In experiments on Cs2AgInCl6 (Fm-3m), the volume is 28.68 Å³/atom (213 K, diffraction). With SevenNet-0 (machine-learned potential), we obtain for cesium silver indium chloride (Cs2AgInCl6) (P4/mmm, tetragonal) an atomic volume of 31.7 Å³ per atom.
Calculations on Al3GaIn2P6 (Cm, monoclinic) (-2% [010] uniaxial strain) with GFN1-xTB (tight binding) yield an atomic volume of 22.9 Å³ per atom.